Simulation summary

LaNiGa3 (space group I4mm, tetragonal) was studied in HSE06, where its atomic volume equals 18.8 Å³ per atom.

Within PBEsol, InAl3SbAs3 (space group P3m1, trigonal) (-3% biaxial strain in the (10-10) plane) is found to have a strain energy per atom of 18.30 meV/atom and a direction-averaged in-plane stress σip (positive for tension) of -3.874 GPa.

Within PET-OMat-S (machine-learned potential), CuRhPt4Al6 (space group I4/mmm, tetragonal) is found to have a Hill-averaged shear modulus GH of 33.87 GPa, a VRH Young's modulus of 93.82 GPa, an elastic stiffness c11 of 220.5 GPa, an elastic stiffness c12 of 98.76 GPa, an elastic stiffness c13 of 136.5 GPa and an elastic stiffness c33 of 129.2 GPa.

Within r²SCAN, CsKNa2S2 (space group P4mm, tetragonal) is found to have a heat of formation of -1.28 eV atom⁻¹.

In2PdNi (space group P4/mmm, tetragonal) (+6.75% shear strain between [001] and [100]) was studied in HSE06, where its lowest optical phonon frequency at Γ (imaginary shown as negative) equals 53.83 1/cm.

scandium monotelluride (space group P63/mmc, hexagonal) (-0.8% biaxial strain in the (0001) plane) was studied in PBEsol, where its average DOS within approximately ±0.2 eV of the Fermi level equals 0.551 states/eV per atom, its strain energy per atom equals 0.700 meV/atom and its direction-averaged in-plane stress σip (positive for tension) equals -0.637 GPa.

Sn3Si3Ge2 (space group Cm, monoclinic) was studied in r2SCAN+SOC, where its heat of formation equals 0.14 eV atom⁻¹.

Within PBEsol, SrZrAu2 (space group P4/mmm, tetragonal) is found to have an average DOS within approximately ±0.2 eV of the Fermi level of 0.927 states/eV per atom, a mean Fermi speed of 3.389 10⁵ m/s, a Hill-averaged shear modulus GH of 27.72 GPa, a VRH Young's modulus of 74.56 GPa, an elastic stiffness c11 of 101.0 GPa and an elastic stiffness c12 of 73.93 GPa.

Cd3Hg2SeTe4 (space group I-4m2, tetragonal) was studied in PBEsol, where its Hill-averaged shear modulus GH equals 13.72 GPa, its VRH Young's modulus equals 37.19 GPa, its elastic stiffness c11 equals 66.65 GPa, its elastic stiffness c12 equals 25.96 GPa, its elastic stiffness c13 equals 37.35 GPa and its elastic stiffness c33 equals 52.23 GPa.

PdAl2 (space group Fm-3m, cubic) (+1.2% biaxial strain in the (001) plane) was studied in MEAM (force field) (remark: without LO-TO splitting), where its highest phonon wavenumber at q = 0 (without LO–TO splitting) equals 343 1/cm.

Nb3C2P (space group P63/mmc) was studied in PET-MAD-S 1.6 (machine-learned potential), where its Hill-averaged shear modulus GH equals 129.7 GPa, its VRH Young's modulus equals 325.2 GPa, its elastic stiffness c11 equals 356.7 GPa, its elastic stiffness c12 equals 137.7 GPa, its elastic stiffness c13 equals 152.8 GPa and its elastic stiffness c33 equals 381.6 GPa.

Within MACE-MPA-0 (machine-learned potential), In3N2As (space group P3m1, trigonal) is found to have an atomic volume of 20.0 Å³ per atom.

Within r²SCAN, Ti2TaWN2 (space group P4mm, tetragonal) is found to have an average DOS within approximately ±0.2 eV of the Fermi level of 0.844 states/eV per atom, a Drude ħω_p (rms average over x, y and z) of 4.665 eV, an intraband plasma frequency ωp (E ∥ ab) of 5.573 eV, an ωp ∥ c of 1.782 eV, a ⟨ρλ⟩ (orientational average) of 8.726 10⁻¹⁶ Ω m² and a basal-plane ρλ of 6.224 10⁻¹⁶ Ω m².

Within HSE06, LaLiBi2 (space group P4/nmm, tetragonal) is found to have a computed bandgap energy of 0.00 eV.

V5Al (space group Cmmm, orthorhombic) was studied in r²SCAN, where its heat of formation equals -0.13 eV atom⁻¹.

ScZr4 (space group I4/m, tetragonal) was studied in PET-OMat-S (machine-learned potential), where its incompressibility equals 76 GPa.

Within optPBE-vdW, Mo4VRu (space group P4/mmm, tetragonal) is found to have an atomic volume of 15.2 Å³ per atom.

Mg2Cd2SeS3 (space group P1, triclinic) was studied in PET-MAD-S 1.6 (machine-learned potential), where its heat of formation equals -1.16 eV atom⁻¹.

Rb2V2Br3Cl3 (space group Pm, monoclinic) was studied in PBEsol (remark: not the ground state), where its heat of formation equals -1.43 eV atom⁻¹.

RbYS2 (space group R3m) was studied in PBEsol, where its atomic volume equals 26.5 Å³ per atom. Measurements on RbYS2 (R-3m) find a volume of 26.95 Å³/atom (302 K, diffraction).

cesium hexafluoroaurate (space group R-3m, rhombohedral) was studied in r²SCAN, where its lattice parameter c equals 7.977 angstrom, its density ρ equals 4.963 g/cm3 and its mean nearest-neighbor separation equals 2.059 angstrom.

Within PBEsol, Ba2MgSeO6 (space group Fm-3m) is found to have a Hill-averaged shear modulus GH of 80.89 GPa, a VRH Young's modulus of 200.9 GPa, an elastic stiffness c11 of 203.9 GPa, an elastic stiffness c12 of 92.59 GPa and an elastic stiffness c44 of 104.0 GPa.

PtAg2Cu4 (space group I4/mmm, tetragonal) was studied in rMS-RPBEl, where its average DOS within approximately ±0.2 eV of the Fermi level equals 0.345 states/eV per atom.

HgGa7 (space group Fm-3m, cubic) was studied in LDA, where its average DOS within approximately ±0.2 eV of the Fermi level equals 0.381 states/eV per atom.

Within RPA@PBEsol, FeNiCu2 (space group I-4m2) (remark: doubtful: it includes the strain energy of another functional's geometry) is found to have a heat of formation of 0.01 eV atom⁻¹.

ZnNiCu (space group Imma, orthorhombic) was studied in PBEsol (remark: without LO-TO splitting), where its highest phonon wavenumber at q = 0 (without LO–TO splitting) equals 411 1/cm.

Within TM, TaTi2Al4 (space group I4/mmm, tetragonal) is found to have a heat of formation of -0.28 eV atom⁻¹.

RbSr2TaO5 (space group Immm) was studied in SevenNet-l3i5 (machine-learned potential), where its atomic volume equals 16.6 Å³ per atom.

Within HSE06, AgAl3 (space group P2/c, monoclinic) is found to have a computed bandgap energy of 0.00 eV.

Ir2Cu3Al3 (space group P-62m) was studied in PBEsol, where its heat of formation equals -0.41 eV atom⁻¹.

Within r²SCAN, ZnAu2SiS4 (space group Pmn21, orthorhombic) is found to have a mean clamped-ion dielectric constant of 6.800 and a long-wavelength index of refraction (isotropic average) of 2.608.

MnFeZnAl3 (space group I4/mmm, tetragonal) (on the lattice of MnFeAgAl3) was studied in PBEsol+SOC, where its magnetic moment per atom equals 0.41 μ_B/atom.